{"compound": "Hf2 O8 Ti1 V1", "space_group": "No. 35", "system": "neutral vanadium antisite on the Hf site (site 2 of 2), simulation box of 24 atoms", "method": "DFT (PBEsol)", "N(E) within ~0.4 eV of EF [states/eV per atom]": 0.325, "spin polarization ratio near the Fermi energy [%]": 93.89, "net μ_spin per cell [μ_B]": 2.999, "largest single-site spin moment (m_max) [μ_B]": 1.108}
{"compound": "ordered MgS0.75Te0.25", "space_group": "No. 6", "system": "Sb_Te center (site 2 of 2), 1-in-4 replacement", "method": "r²SCAN+D3(BJ)-ATM", "remark": "doubtful", "net μ_spin per cell [μ_B]": 0.333, "largest single-site spin moment (m_max) [μ_B]": 0.097}
{"compound": "rock-salt CsI (110)", "system": "film 11.1 angstroms in thickness", "method": "DFT (PBEsol)", "surface energy per unit area [J/m²]": 0.2}
{"compound": "Bi1 In2 P1", "space_group": "No. 160", "method": "DFT (PBE)", "calculated band-gap energy [eV]": 0.0}
{"compound": "CoSb3", "space_group": "Im-3", "system": "Ru substituting for Co, 25% Ru", "method": "r2SCAN meta-GGA", "lattice constant a [Å]": 9.122, "average distance from the impurity site to the 6 nearest atoms [Å]": 2.604, "lattice volume change on a per-atom basis [%]": 2.340}
{"compound": "S1 Se3 Sn1 Ti1", "space_group": "No. 156", "system": "H_i^{×} center, simulation box of 24 atoms", "method": "PBE+D3(BJ)", "maximum host-atom displacement [Å]": 0.158}
{"compound": "Al2 As1 In1 P2", "space_group": "No. 156", "system": "v_Al^{×} center (next to 1 As and 3 P), simulation box of 24 atoms", "method": "vdW-DF2", "remark": "doubtful: the moment doesn't fit the electron count, so bands are partly filled on this k-mesh", "net μ_spin per cell [μ_B]": 1.118, "largest single-site spin moment (m_max) [μ_B]": 0.341}
{"compound": "Mg1 S1 Se1 Te2 Zn3", "space_group": "No. 6", "method": "PBE0@PBE", "calculated band-gap energy [eV]": 2.7}
{"compound": "L12 Pd3Sn", "space_group": "Pm-3m", "system": "(111) surface, 9.2 Å film", "method": "CHGNet 0.3.0 (machine-learned potential)", "surface energy per unit area [J/m²]": 0.6}
{"compound": "Mo1 S6 W2", "space_group": "No. 8", "method": "HSE06@PBE", "calculated minimum vertical band gap [eV]": 2.168}
{"compound": "Si2GeSn", "space_group": "P3m1", "system": "neutral Sn vacancy, 36-atom cell, from the pure elements", "method": "DFT (PBE)", "remark": "doubtful", "energy of formation [eV]": 1.3}
{"compound": "Cu1 Ni2 Sn1", "space_group": "No. 40", "lab value": "Cu1 Ni2 Sn1 (Fm-3m): volume = 13.05 Å³/atom (diffraction)", "method": "DFT (PBE)", "mean atomic volume [Å^3/atom]": 14}
{"compound": "K1 Pb1", "space_group": "No. 123", "lab value": "K1 Pb1 (I41/acd): volume = 39.21 Å³/atom (diffraction)", "method": "DFT (PBEsol)", "mean atomic volume [Å^3/atom]": 34}
{"compound": "Ge1 Mg1 N2 (11-20)", "space_group": "No. 160", "system": "film 6.4 angstroms in thickness", "method": "DFT (PBE)", "electron affinity χ [eV]": 4.1}
{"compound": "1T-SnSe2", "space_group": "P-3m1", "lab value": "formation enthalpy = -124.7 kJ/mol (298 K)", "method": "PBE+D3", "enthalpy of formation [eV/atom]": -0.3}
{"compound": "ScAlO3", "space_group": "R32", "lab value": "ScAlO3 (Pnma): volume = 9.30 Å³/atom (diffraction)", "method": "DFT (PBEsol)", "mean atomic volume [Å^3/atom]": 10}